Within r2SCAN, Al2O3 in I4/m, no. 87 is found to have a volume of 12.6 Å³/atom. When Al2O3 (R-3c) is measured, the volume is 8.50 Å³/atom (diffraction).